| compound | space group | case | method | remark | result | experiment |
|---|---|---|---|---|---|---|
| wurtzite GaP | P63mc | -0.75% biaxial strain in the (0001) plane | GGA-PBEsol | without LO-TO splitting | ω_max(Γ) 369 cm-1 | unstrained GaP (F-43m): highest zone-centre phonon = 366 cm⁻¹ (300 K, infrared reflectivity) |
| TaW3Mo2 | Cm | - | CHGNet 0.3.0 (machine-learned potential) | - | V/N 16.4 Å³ per atom | - |
| Fe3CoB2 | Fmm2 | +1.6% biaxial strain in the (010) plane, other dimensions held | PET-OMat-S (machine-learned potential) | - | strain energy E_s 7.428 meV per atom; ⟨σ_∥⟩ (tension positive) 7.978 GPa | - |
| V3NiP4O16 | Pm | - | PBE+U | - | formation energy from the elements -2.54 eV/atom | - |
| Ag | Fm-3m | - | GFN1-xTB (tight binding) | - | polycrystalline longitudinal elastic wave velocity v_l 3.902 km/s; polycrystalline shear wave velocity 1.586 km/s; θ_D^el 200.6 K | longitudinal speed of sound = 3640 m/s, or 3.64 km/s (fcc, 293 K), transverse speed of sound = 1.61 km/s (isotropic), Debye temperature = 220 K (approximate, rounded value) |
| rhombohedral Ba₁₀N₅ClBr₄ | #166 | ε = +2.25% along [11-20], all other strain components zero | GGA-PBEsol | - | strain energy E_s 2.820 meV per atom; uniaxial normal stress (compression negative) 1.427 GPa | - |
| orthorhombic CsBaClI₂ | #47 | - | GGA-PBEsol | doubtful | hole effective mass m_h* harmonically averaged over directions 0.796 m_0 | - |
| C54 titanium disilicide | #70 | (001) biaxial strain, ε = +1% | SevenNet-l3i5 (machine-learned potential) | - | strain energy E_s 2.394 meV per atom; ⟨σ_∥⟩ (tension positive) 2.666 GPa | - |
| MgSiAs2O8 | Amm2 | +1% uniaxial strain along [010] | mBJ | - | electron band mass 0.51 m_0 | - |
| trigonal NbSnC₂ | #164 | - | PET-OMAD-S (machine-learned potential) | - | lowest optical-branch frequency at the BZ center (negative for an imaginary mode) -147.7 cm-1 | - |
| cubic RbW₂O₆ | #227 | (001) biaxial strain, ε = +1.6% | DFT-LDA | - | V/N 15.2 Å³ per atom | - |
| Cd4S3Se | Pm | - | Stillinger-Weber (force field) | - | V/N 25.5 Å³ per atom | - |
| rhombohedral Mn₂OTe | #166 | - | GGA-PBEsol | doubtful: the average over energy may be far from the value at the Fermi level itself, and can even change the other way | average DOS within approximately ±0.2 eV of the Fermi level 0.305 states/eV per atom | - |
| tetragonal HfZrO₄ (HZO) | #115 | -2.25% equibiaxial strain in (001), other strain components zero | PET-MAD-S 1.6 (machine-learned potential) | - | strain energy E_s 22.69 meV per atom; ⟨σ_∥⟩ (tension positive) -15.11 GPa | - |
| orthorhombic HfTi₃O₈ | #65 | +2% uniaxial strain parallel to [100] | GGA-PBE | - | largest Ti–ligand distance in the first coordination shell 2.050 angstrom; average transverse strain -0.246 % | - |
| MgB2Ge2 | Pnnm | - | GGA-PBEsol | - | V/N 15.0 Å³ per atom | - |